DFT results

Within PBEsol, neutral V_Pd (site 1 of 5) in tetragonal ZrPd₁₄Au (space group P4/mmm, tetragonal) (simulation box of 32 atoms) is found to have a density of electronic states g(E) within roughly 0.4 eV on either side of the Fermi level of 1.161 states/eV per atom.
Si_Ge (site 4 of 12) in monoclinic ordered Sn₀.₂₅Ge₀.₇₅ (space group Cm, monoclinic) (1 out of 36) was studied in r2SCAN, where its ΔE_sub equals 0.13 eV.
Within HSE06, a (100)-oriented tetragonal LaYBC₂ surface (space group I4mm, tetragonal) (thickness t = 11.2 Å) is found to have a density of electronic states g(E) within roughly 0.2 eV on either side of the Fermi level of 0.337 states/eV per atom.
Within r2SCAN, CdHg3Te4 (space group R3m) is found to have a lattice constant a of 4.652 Å and a cell parameter along the c axis of 45.48 Å.
a (001)-oriented monoclinic AuSn₂ surface (space group C2/c, monoclinic) (thickness t = 8.6 Å) was studied in r2SCAN, where its surface energy σ equals 0.56 J/m².
RbAgO2 (space group Pmmm) was studied in HSE06 (remark: doubtful: the step to a band edge, which was taken from another method's bands, may not hold here), where its computed band gap equals 2.20 eV.
Within MACE-MPA-0 (machine-learned potential), hexagonal Hf₆ZrTi₂ (space group P6/mmm, hexagonal) is found to have an E_form of 0.05 eV per atom.
Within vdW-DF-cx, a two-dimensional crystal of rhombohedral Lu₂PbCl₂ (space group R-3m, rhombohedral) (1L nanosheet) is found to have a density of electronic states g(E) within roughly 0.2 eV on either side of the Fermi level of 0.199 states/eV per atom.
Within HISS+SOC, the (010) surface of Cd3S2Te (space group Fdd2) (6.4 Å film) is found to have a computed minimum direct band gap of 2.892 eV.
S_Se (next to 2 Mo and 1 Ta) in orthorhombic TaMoSe₄ (space group Pmma, orthorhombic) (1 out of 16) was studied in LDA, where its density of electronic states g(E) within roughly 0.4 eV on either side of the Fermi level equals 0.570 states/eV per atom.
Neutral Sᵢ in rhombohedral CaCu₃S₃ (space group R-3, rhombohedral) (simulation box of 28 atoms) was studied in TM, where its density of electronic states g(E) within roughly 0.4 eV on either side of the Fermi level equals 0.558 states/eV per atom.
Within r2SCAN, rhombohedral SrNi₄O₈ (space group R-3m, rhombohedral) is found to have a density of electronic states g(E) within roughly 0.4 eV on either side of the Fermi level of 0.494 states/eV per atom, a spin polarization ratio near the Fermi energy of 50.52 % and a largest local magnetic moment (spin contribution) of 1.407 Bohr magnetons.
Within r2SCAN, a (11-20)-oriented rhombohedral AgAlSe₂ surface (space group R-3m, rhombohedral) (thickness t = 7.4 Å) is found to have a computed band gap of 2.23 eV. In the lab, bulk AgAlSe2 (I-42d) shows a band gap of 2.55 eV.
Within PBEsol, trigonal Ir₂YO₆ (space group P-31m, trigonal) is found to have a density of electronic states g(E) within roughly 0.4 eV on either side of the Fermi level of 0.656 states/eV per atom, a spin polarization ratio near the Fermi energy of -12.81 % and a largest local magnetic moment (spin contribution) of 0.693 Bohr magnetons.
Neutral Seᵢ in monoclinic AgInSe₂O₈ (space group C2/m, monoclinic) (simulation box of 36 atoms) was studied in GW (G₀W₀@r2SCAN), where its computed largest spacing between adjacent energy levels near the Fermi level equals 3.524 eV and its computed E_gap (HOMO-LUMO) equals 3.524 eV.
Within PBEsol, tetragonal ordered Sr₀.₅Ca₀.₅Ag (space group P4/mmm, tetragonal) is found to have a bulk modulus B0 of 37 GPa.
orthorhombic Pt₃Ag₇ (space group Pmm2, orthorhombic) was studied in HSE06, where its computed band gap equals 0.00 eV.
Within r2SCAN, the (100) surface of WNi3 (space group I4/mmm) (8.9 Å film) is found to have a mean nearest-neighbour distance of 2.459 Å, a z_max − z_min of the slab's atomic positions of 7.045 Å and a min. internuclear distance of 2.419 Å.
Within r2SCAN+rVV10, a neutral Zn vacancy (next to 1 S and 3 Se) in Cd5Zn2S6Se (space group R3m) (42-atom cell) (remark: doubtful: the moment doesn't fit the electron count, so bands are partly filled on this k-mesh) is found to have a computed largest spacing between adjacent energy levels near the Fermi level of 1.190 eV and a computed E_gap (HOMO-LUMO) of 0.000 eV.
Within HSE06, monoclinic ordered Cs₀.₅K₀.₅AsF₄ (space group C2, monoclinic) is found to have a computed band gap of 6.16 eV.
rhombohedral LaAgSeTe (space group R-3m, rhombohedral) was studied in HSE06, where its lattice constant a equals 4.809 Å, its cell parameter along the c axis equals 35.62 Å, its ρ_calc equals 6.332 g/cm³, its mean nearest-neighbour distance equals 2.913 Å and its min. internuclear distance equals 2.905 Å.
orthorhombic ordered Au₂Sn₀.₅Si₀.₅Sb (space group Imma, orthorhombic) was studied in r2SCAN-L, where its computed band gap equals 0.00 eV.
Within HSEsol, neutral V_S (site 1 of 3) in a sheet of ordered PtS₁.₅Se₀.₅ (simulation box of 36 atoms) (remark: doubtful) is found to have a CBM depth below vacuum of 4.83 eV.
A two-dimensional crystal of trigonal CoRe₂O₈ (space group P-3m1, trigonal) (1L nanosheet) was studied in rev-vdW-DF2, where its computed band gap equals 0.00 eV.
Within AM05, a neutral P interstitial in In2AlPAs2 (space group P-3m1) (24-atom cell, from the pure elements) (remark: doubtful: it includes the strain energy of another functional's geometry) is found to have a ΔEf of 0.24 eV.
Pb_Sn in hexagonal LaAg₂Sn (space group P6₃/mmc, hexagonal) (1 out of 8) was studied in PBEsol, where its ΔE_sub equals 0.49 eV.
Cd_Au in inverse perovskite Rb₃AuO (1 out of 7) was studied in HSE06 (remark: doubtful: it includes the strain energy of another functional's geometry), where its ΔE_sub equals 1.37 eV.
Within r2SCAN, a (11-20)-oriented rhombohedral InSbSnS surface (space group R3m, rhombohedral) (thickness t = 7.1 Å) is found to have a surface energy σ of 0.26 J/m².
Neutral Hᵢ in tetragonal CrPt₆Au (space group P4/mmm, tetragonal) (simulation box of 32 atoms) was studied in r2SCAN+rVV10, where its density of electronic states g(E) within roughly 0.4 eV on either side of the Fermi level equals 1.001 states/eV per atom, its spin polarization ratio near the Fermi energy equals 26.81 %, its net spin magnetisation per cell equals 11.17 Bohr magnetons and its largest local magnetic moment (spin contribution) equals 2.921 Bohr magnetons.
Neutral Agᵢ in monoclinic AgSn₂InTe₄ (space group P2/m, monoclinic) (32-site supercell, all Δμ = 0 relative to the elemental phases) was studied in MACE-MPA-0 (machine-learned potential), where its ΔEf equals 0.57 eV.
trigonal Ca₃Mg₃Pd₅AuGa₆ (space group P31m, trigonal) (pair in the far arrangement) was studied in r2SCAN, where its lattice constant a equals 7.597 Å, its cell parameter along the c axis equals 13.84 Å and its minimum Au–Au separation equals 6.918 Å.
Mg substituting for Sc in ScHfSb (space group P4/nmm) (1 in 8) was studied in BLYP, where its density of electronic states g(E) within roughly 0.4 eV on either side of the Fermi level equals 0.759 states/eV per atom.